Calculated properties

crystal  symmetry  case  theory  remark  result  measured
InGaAlSb3  Imm2, No. 44  interstitial H atom  HSE06 hybrid DFT  -  (+1/-1) level relative to the valence band maximum 0.56 eV; (+1/-1) level's depth below the conduction band minimum 0.39 eV  -
Ba3RhO5  P4/mbm, No. 127  -  r²SCAN + SOC  -  Rh orbital moment for magnetization along the c axis 0.093 μ_B; Rh orbital moment for magnetization along the a axis 0.049 μ_B  -
HfFe3Zn9  C2/m, No. 12  -  r²SCAN + SOC  -  orbital contribution to the Hf magnetic moment with spins oriented along [1 0 0.38] 0.002 μ_B; Hf orbital magnetic moment (spin quantization axis along b) 0.021 μ_B  -
Gd(NO3)(OH)2  P21, No. 4  -  r²SCAN+rVV10  -  Gd a-axis RMS displacement at 298 K 0.073 angstrom; rms displacement of Gd along the b axis at 298 K 0.065 angstrom; rms displacement of Gd along c at 298 K 0.088 angstrom; N a-axis RMS displacement at 298 K 0.109 angstrom; rms displacement of N along the b axis at 298 K 0.101 angstrom; rms displacement of N along c at 298 K 0.087 angstrom  -
CuIrS2  R-3m, No. 166  -  r2SCAN meta-GGA  -  main component V_zz of the EFG tensor at Ir 13.8 ×10²¹ V/m²; asymmetry parameter of the electric field gradient at Ir 0.00  -
SrAgSeF  P4/nmm, No. 129  -  HSE06 + SOC  -  900 K conductivity-to-relaxation-time ratio (undoped) 2.7e-05 ×10¹⁸ per Ω m s  -
Ag2InAlO4  P-3m1  -  r²SCAN + SOC  The undoped crystal's own electrons and holes change the coefficient by 10 μV/K or more up to 10¹⁸ per cm³ at 900 K, and the second set's often at heavier doping and lower temperature too. Those values hang on the gap, and on giving electrons and holes the same relaxation time. r2SCAN usually makes a gap too narrow. HSE06 gives these bands a gap of 2.03 eV  undoped a-axis Seebeck coefficient at 600 K -420 uV/K; c-axis Seebeck coefficient α_c (undoped, T = 600 K) -786 uV/K  -
BaIrCuGa2  P4/mmm, No. 123  -  r2SCAN meta-GGA  -  unsigned quadrupole coupling constant (QCC) of Ir 107 MHz; Ir NQR frequency ν_NQR (highest line) 53.5 MHz  -
AuSnIrSe3  Cmcm, No. 63  Ir-193 Mossbauer data  r2SCAN meta-GGA  -  quadrupole splitting (QS) at the Ir site 2.27 mm/s; main component V_zz of the EFG tensor at Ir 13.6 ×10²¹ V/m²; asymmetry parameter of the electric field gradient at Ir 0.72  -
ZnAuF5  P-1, No. 2  Au-197 Mossbauer data  r2SCAN meta-GGA  -  quadrupole splitting (QS) at the Au site -2.33 mm/s; main component V_zz of the EFG tensor at Au -21.9 ×10²¹ V/m²; asymmetry parameter of the electric field gradient at Au 0.14  -
Sr4IrAu  P4/mmm, No. 123  -  r2SCAN meta-GGA  -  unsigned quadrupole coupling constant (QCC) of Ir 19.4 MHz; Ir NQR frequency ν_NQR (highest line) 9.70 MHz; main component V_zz of the EFG tensor at Au -0.68 ×10²¹ V/m²; asymmetry parameter of the electric field gradient at Au 0.00; unsigned quadrupole coupling constant (QCC) of Au 8.99 MHz; Au NQR frequency ν_NQR (highest line) 4.49 MHz  -
NaB3H8  Pmn21, No. 31  mobile holes (h⁺)  HSE06 + SOC  -  S (900 K, doping 1e+18 cm⁻³) 802 uV/K; S (900 K, doping 1e+19 cm⁻³) 603 uV/K; S (900 K, doping 1e+20 cm⁻³) 405 uV/K; S (900 K, doping 1e+21 cm⁻³) 211 uV/K  -
Ti4Rh2In5  P2/m, No. 10  -  r2SCAN meta-GGA  -  elastic stiffness constant C25 7.5 GPa  -
YbB6  Pm-3m, No. 221  mobile holes (h⁺)  HSE06 + SOC  -  S (300 K, doping 1e+18 cm⁻³) -37 uV/K; S (300 K, doping 1e+19 cm⁻³) -28 uV/K; S (300 K, doping 1e+20 cm⁻³) 57 uV/K; S (300 K, doping 1e+21 cm⁻³) 23 uV/K  -
Rb3CrF7  P4/mbm, No. 127  -  r²SCAN + SOC  -  Cr orbital moment for magnetization along the c axis -0.044 μ_B; Cr orbital moment for magnetization along the a axis -0.023 μ_B  -
CaNiO3  P63mc, No. 186  mobile holes (h⁺)  HSE06 + SOC  -  S (900 K, doping 1e+18 cm⁻³) 786 uV/K; S (900 K, doping 1e+19 cm⁻³) 588 uV/K; S (900 K, doping 1e+20 cm⁻³) 393 uV/K; S (900 K, doping 1e+21 cm⁻³) 224 uV/K  -
KBaAu2H6  C2/c, No. 15  -  r2SCAN meta-GGA  -  main component V_zz of the EFG tensor at Au -66.9 ×10²¹ V/m²; asymmetry parameter of the electric field gradient at Au 0.49; unsigned quadrupole coupling constant (QCC) of Au 884 MHz; Au NQR frequency ν_NQR (highest line) 460 MHz  -
Al2Mo3O12  Pbcn, No. 60  substitutional Si on the Al site, in the growth regime where the defect forms most readily  r²SCAN with HSE06 band edges  further charges may be stable  defect formation energy at mid-gap 0.82 eV  -
TlV3O6(SeO3)2  P63, No. 173  at a temperature of 300 K  r²SCAN+rVV10  -  heat-capacity-weighted mean anharmonic linewidth relative to frequency (%) 2.6  -
Ba3ZnNb2O9  P-3m1  Nb on Zn's site  r²SCAN with HSE06 band edges  further charges may be stable  zero-phonon energy for hole capture at a centre of charge +2 3.82 eV; relaxation energy for hole capture in charge state +2 0.81 eV; avg. phonon energy (h⁺ capture at q = +2) 82 meV; lower bound on the Huang–Rhys factor S for hole capture in charge state +2 9.9; classical energy barrier for hole capture by multiphonon emission at charge +2 2.80 eV; free-to-bound emission peak (radiative hole capture, initial q = +2) 3.01 eV  -
V2WMn  P4/mmm  -  r²SCAN + SOC  -  Mn orbital moment for magnetization along the c axis 0.017 μ_B; Mn orbital moment for magnetization along the a axis 0.019 μ_B  -
BaMnF6  R-3m  -  r²SCAN + SOC  -  Mn orbital moment for magnetization along the c axis -0.015 μ_B  -
C34H38N4O2  P-1, No. 2  -  r²SCAN+rVV10 shifted to the HSE06 gap  -  η_max of an ideal 0.5 μm thick solar cell (direct transitions only) 19.3 %  -
Mg2NbVO6  R3, No. 146  -  r²SCAN + SOC  -  orbital contribution to the V magnetic moment with spins oriented along [−0.18 −0.02 1] -0.029 μ_B; orbital contribution to the V magnetic moment with spins oriented along [0.19 1 0] -0.037 μ_B  -
Rb5UO6  C2/m  -  r2SCAN meta-GGA  -  m_e* at 2° from a 9.9 mₑ  -
Hf2Ta3Ir  P63/mmc, No. 194  Ir-193 Mossbauer data  r2SCAN meta-GGA  -  quadrupole splitting (QS) at the Ir site -1.44 mm/s; main component V_zz of the EFG tensor at Ir -9.34 ×10²¹ V/m²; asymmetry parameter of the electric field gradient at Ir 0.00  -
Ac2AgOsO8  P-1, No. 2  Os-189 Mossbauer data  r2SCAN meta-GGA  -  quadrupolar coupling constant at the Os nucleus 17.69 mm/s; main component V_zz of the EFG tensor at Os 24.8 ×10²¹ V/m²; asymmetry parameter of the electric field gradient at Os 0.40  -
OsSb2  Pnnm  -  rev-vdW-DF2  -  E_form 0.03 eV per atom  formation enthalpy -22.2 kJ/mol (powder, high-temperature direct synthesis calorimetry)
AlTaO4  I41md, No. 109  substitutional W on the Ta site  r²SCAN with HSE06 band edges  -  zero-phonon energy for hole capture at a centre of charge 0 2.93 eV; relaxation energy for hole capture in charge state 0 1.03 eV; avg. phonon energy (h⁺ capture at q = 0) 81 meV; free-to-bound emission peak (radiative hole capture, initial q = 0) 1.90 eV; emission bandwidth at 300 K for hole capture by a center of charge 0 0.71 eV  -
CsNaTiO3  Cmcm, No. 63  Ti antisite on the Na site  r²SCAN with HSE06 band edges  -  (0/-1) level's depth below the conduction band minimum 0.37 eV  -
Cu2CdSiSe2S2  Fmm2, No. 42  -  HSE06 + SOC  -  a-axis electrical conductivity per relaxation time σ/τ of the undoped material at 900 K 7.3e-05 ×10¹⁸ per Ω m s; σ_b/τ (undoped, 900 K) 6e-05 ×10¹⁸ per Ω m s; undoped electrical conductivity over relaxation time along the c axis at 900 K 5.8e-05 ×10¹⁸ per Ω m s  -
19H-SiC  -  mobile holes (h⁺)  HSE06 + SOC  -  S (600 K, doping 1e+18 cm⁻³) 698 uV/K; S (600 K, doping 1e+19 cm⁻³) 499 uV/K  -